NiTiSi2(100) surface [Pmn21, orthorhombic], 7.6 Å film / vdW-DF2 / calculated band gap 0.0 eV
α-SnSe [Pnma], sheet, 1 layer / r²SCAN+rVV10 / formation energy -0.3 eV per atom
rutile-type RuO2 / PBE / density of states within about 0.2 eV of the Fermi level 0.595 states/eV per atom
MnP-type NiSi [Pnma], (100) surface, 7.7 Å film / PBE / surface energy 2.1 J/m²
GeSnSSe(11-20) surface [R3m, rhombohedral], 6.0 Å film / PBEsol / surface energy 0.4 J/m²
NbTaO5 [Immm, orthorhombic], W_Nb, 1 in 4 / PBE / lattice constant a 3.851 Å / lattice constant b 7.753 Å / lattice constant c 13.15 Å / mean distance from the doped site to its 5 nearest neighbours 1.908 Å / change in volume per atom -0.529 %
Fe2TiZrH2(010) surface [Amm2, orthorhombic], 6.0 Å film / PBE / surface energy 1.5 J/m²
BeGeAs2 [P3m1, trigonal], neutral H_i, 36-atom cell / PBEsol / density of states within about 0.4 eV of the Fermi level 0.117 states/eV per atom
Na2CoGaO4 [C2/m], (010) surface, 7.3 Å film / PBEsol (remark: doubtful: the gap is so narrow that the bands may be crossed or inverted) / calculated smallest direct gap 0.051 eV
monoclinic TaBiBa2O6(010) surface, 12.2 Å film / PBE / calculated smallest direct gap 2.623 eV; vs experiment: TaBiBa2O6 (R-3): band gap = 3.2 eV (film, 40 nm, optical absorption)
ordered Ge0.5Si0.5O2(001) surface [P21, monoclinic], 21.1 Å film / RPBE / electron affinity 5.2 eV
Si2GeN4 [P21/m, monoclinic], neutral Si_Ge, 42-atom cell / GFN1-xTB (tight binding) / calculated widest gap near the Fermi level 3.728 eV / calculated gap between filled and empty levels 3.728 eV
BiSb7Te3Se3 [Cm, monoclinic] / PBE / calculated band gap 0.0 eV
IrLaGe3 [I4mm, tetragonal], Ga_Ge (4-fold site), 16.7% Ga / PBE / lattice constant a 4.460 Å / lattice constant c 10.23 Å / mean distance from the doped site to its 4 nearest neighbours 2.621 Å / change in volume per atom -0.122 %
Sn2GeSe6, atomically thin sheet / LDA (remark: doubtful: it includes the strain energy of another functional's geometry) / formation energy -0.2 eV per atom
Cu, (0001) surface slab, about 10 Å thick / PBEsol / calculated band gap 0.0 eV
epsilon-HfH2(100) surface, 3.5 Å film / PBE+SOC / work function 3.0 eV
RhCuAl4 [I422], Au substituting for Rh, 1 in 4 / PBE / density of states within about 0.4 eV of the Fermi level 0.407 states/eV per atom
Al2B4PN5 [C222], neutral O interstitial, 24-atom cell, from the pure elements / r²SCAN (remark: doubtful: it includes the strain energy of another functional's geometry) / formation energy 0.7 eV
Ga3AlP2As2 [Cm], (010) surface, 5.9 Å film / PBEsol / surface energy 0.8 J/m²
LaPd2Ge2 [I4/mmm], (100) surface, 8.8 Å film / PBEsol+SOC / work function 4.1 eV
B1 CaSe(110) surface, 6.2 Å film / MS2 / electron affinity 2.6 eV; vs experiment: CaSe (Fm-3m): electron affinity = 2.32 eV (temperature dependence of conductivity and thermionic emission)
ZrHfCd2O6 [R3, rhombohedral] / r²SCAN (remark: doubtful: it includes the strain energy of another functional's geometry) / formation energy -2.7 eV per atom
InYN2(110) surface [P4/mmm, tetragonal], 4.8 Å film / PW91 (remark: doubtful) / density of states within about 0.2 eV of the Fermi level 0.097 states/eV per atom
ordered InBr0.5I0.5 [Amm2, orthorhombic] / LDA / formation energy -0.9 eV per atom
CdZnSn2O6 [R3] / SevenNet-0 (machine-learned potential) / shear modulus (Hill average) 34.05 GPa / Young's modulus (Hill average) 94.07 GPa / elastic constant C11 239.3 GPa / elastic constant C12 129.5 GPa / elastic constant C13 84.78 GPa / elastic constant C33 158.6 GPa
WSSe, atomically thin sheet, under -1% of biaxial strain in its plane / PBE (remark: doubtful) / electron affinity 3.2 eV
FeS [P4/nmm, tetragonal], atomically thin sheet, 2 layers / PBE+D3(BJ) (remark: doubtful) / density of states within about 0.2 eV of the Fermi level 0.510 states/eV per atom
2H-VS2 [P63/mmc] / LDA / density of states within about 0.2 eV of the Fermi level 0.927 states/eV per atom / spin polarisation near the Fermi level -10.57 % / largest spin moment on one atom 0.260 μB
monoclinic NaOH(010) surface, 8.4 Å film / HSE06@PBE / electron affinity 1.3 eV
O3-type CrNaS2, P_S, 12.5% P / PBEsol / net spin moment of the cell 11 μB / largest spin moment on one atom 2.860 μB
AlCl3 [C2/m], sheet, 2 layers / PBE+D3(BJ) / cleavage energy 0.2 J/m²